We ran HSE06@PBE on Y2AlGaO6 in R3 and found that its calculated lowest direct band-gap energy E_dir is 5.191 eV.
We ran r2SCAN+SOC on Sr2ZrSnO6 in Fm-3m, no. 225 and found that its volume is 13.8 Å³ per atom.
We ran DFT-HSE06 on LaSc2LuO6 in R3, no. 146 and found that its calculated band gap Eg is 6.10 eV.
When CaCdAsCl in P-6m2, no. 187 is calculated with DFT-PBE, the bulk modulus K is 38 GPa.
When CsCl-type LiAu in Pm-3m, no. 221 (+4.5% shear strain between [001] and [110]) is calculated with DFT-PBE, the calculated band gap Eg is 0.00 eV.
When anatase IrO2 is calculated with optB88-vdW, the volume is 12.3 Å³ per atom. In the lab, IrO2 (P42/mnm) shows a volume of 10.68 Å³/atom (diffraction).
We ran DFT-PBEsol on K2CuF4 in Fmmm (remark: not the ground state) and found that its volume is 15.1 Å³ per atom. In the lab, K2CuF4 (I4/mmm) shows a volume of 15.64 Å³/atom (diffraction).
When ScGaAlN3 in P3m1, no. 156 is calculated with DFT-HSE06, the calculated band gap Eg is 2.56 eV.
When B20 CoGe in P2_13, no. 198 (at 5 GPa) is calculated with SevenNet-0 (machine-learned potential), the volume is 12.2 Å³ per atom.
When ZrS2 in Pca2_1, no. 29 (-0.75% uniaxial strain along [100]) is calculated with DFT-PBEsol, the hole eff. mass (directional harmonic avg.) is 0.388 m₀, the elastic strain energy is 0.505 meV per atom and the uniaxial normal stress (compression negative) is -1.109 GPa.
We ran DFT-PBEsol on TiSiGe in C2/m (+1.2% biaxial strain in the (001) plane) and found that its maximum distance from Ti to its first-shell neighbors is 2.950 angstrom and its lattice strain perpendicular to the (001) planes is -0.669 %.
When C15 Au2Bi is calculated with DFT-PBEsol, the unit cell dimension a is 7.942 angstrom, the D_calc is 15.99 g/cm3 and the ⟨dNN⟩ is 2.970 angstrom. Measurements on it find a = 7.94 Å (C15 (Cu2Mg type)) and a density of 15.46 g/cm³ (maldonite).
When ordered GaSe0.5S0.5 in P-6m2, no. 187 is calculated with HSE06@PBE, the calculated band gap Eg is 1.76 eV.
When ordered Sn0.375Ge0.625 in Pm, no. 6 (+4.5% shear strain between [100] and [010]) is calculated with MACE-MPA-0+D3(BJ) (machine-learned potential), the elastic strain energy is 3.954 meV per atom and the shearing stress (τ) is 1.048 GPa.
When ZrNi6Si6 in P6/mmm, no. 191 is calculated with GFN1-xTB (tight binding), the volume is 14.2 Å³ per atom.
When ordered Si0.5Ge0.5 in P6_3/mmc, no. 194 is calculated with GFN1-xTB (tight binding), the DOS within ~0.2 eV of EF is 0.487 states/eV per atom, the average electron speed at the Fermi level is 6.343 10⁵ m/s and the energy relative to the Cc phase is 381.7 meV per atom.